* trigonal lanthanum yttrium oxide in P3m1, no. 156, under 10 GPa: PET-MAD-S 1.6 (machine-learned potential) atomic volume 14 Å³/atom
* AlB2-type lutetium disilicide: MACE-MPA-0 (machine-learned potential) atomic volume 18 Å³/atom; vs experimental value: volume = 16.44 Å³/atom (diffraction)
* Al5PAs2Sb2 in Cm: MACE-MPA-0 (machine-learned potential) atomic volume 25 Å³/atom
* trigonal Ag₂BiGaO₄ in P-3m1, no. 164: MACE-MPA-0 (machine-learned potential) atomic volume 15 Å³/atom